CaMnPb intermetallic [P4/nmm] / LDA (remark: not the ground state) / DOS near E$_F$ (about ±0.2 eV): 0.846 states/eV per atom / spin polarisation near the Fermi level: -37.44 % / largest atomic spin magnetic moment: 4.051 Bohr magnetons
trilithium bismuthide [P6$_3$/mmc], +2.4% uniaxial strain along [11-20], other dimensions held / vdW-DF-C09 / strain energy: 2.466 meV atom⁻¹ / longitudinal stress in uniaxial tension (+) or compression (−): 1.424 GPa
magnesium ferrite [I4$_1$/amd], -1.6% uniaxial strain along [100] / rigid-ion Morse (force field) / cell volume per atom: 10.3 Å^3/atom; vs experimental value: unstrained MgFe2O4 (P4122): volume = 9.98 Å³/atom (diffraction)
zinc silicon nitride [P3m1], +1% uniaxial strain along [0001] / HSE06 / computed electronic band gap: 1.81 eV